Computed values

Task: estimate the HSE06+D3 result for CTe2 (space group R-3m).
Answer: calculated energy band gap 1.85 eV

Q: What does hybrid DFT (HSE06) give for Pd3Sb2Sn3 (space group R-3m, #166)?
A: The volume per atom is 21.6 A^3/atom.

Task: estimate the vdW-DF3-opt2 result for CdPbSnTe3 (space group P3m1, #156).
Answer: DOS within ~0.2 eV of E_F 0.103 states/eV per atom

Task: estimate the HSE12 result for Al2C3Ti5 (space group R-3m, #166) (-2% biaxial strain in the (11-20) plane).
Answer: DOS within ~0.2 eV of E_F 0.205 states/eV per atom

Task: estimate the DFT (r2SCAN) result for Hf3Nb3Pt2 (space group Pmm2, #25).
Answer: DOS within ~0.2 eV of E_F 0.587 states/eV per atom

Q: What does DFT (r2SCAN) give for Al4PtRu3 (space group R-3m, #166) (+1.5% biaxial strain in the (0001) plane, other dimensions held)?
A: The strain energy per atom is 9.415 meV per atom and the avg. in-plane stress (+ = tension) is 7.420 GPa.

As measured, C6H4ClNO2 (P1) at ambient pressure has a volume of 11.08 Å³/atom (90 K, diffraction).
Task: estimate the HSE06+D3(BJ) result for C6H4ClNO2 (space group P1) (at 2 GPa).
Answer: volume per atom 9.9 A^3/atom

Q: What does vdW-DF3-opt1 give for GaNiPdTi (space group F-43m, #216)?
A: The DOS within ~0.2 eV of E_F is 0.834 states/eV per atom, the ⟨v_F⟩ is 2.855 10⁵ m/s, the Hill shear modulus is 26.92 GPa, the Hill Young's modulus E_H is 76.89 GPa, the c11 is 184.6 GPa and the c12 is 174.3 GPa.

Q: What does ωB97X give for C28H26N4S4 (space group P-1, #2) (at 3 GPa)?
A: The calculated minimum direct band gap is 4.562 eV.

Task: estimate the N12-SX result for beta-Ge2Mo (space group I4/mmm, #139).
Answer: DOS within ~0.2 eV of E_F 0.073 states/eV per atom

Task: estimate the DFT (r2SCAN) result for hexagonal LiO (space group P63/mmc) (-0.75% uniaxial strain along [1-100]).
Answer: median photon energy hν for optical transitions 10.49 eV, strain energy per atom 0.428 meV per atom and uniaxial stress (tension positive) -1.312 GPa

Task: estimate the PET-OMAD-S (machine-learned potential) result for AlMgPt2 (space group P4/mmm, #123).
Answer: ΔH_f -0.95 eV/atom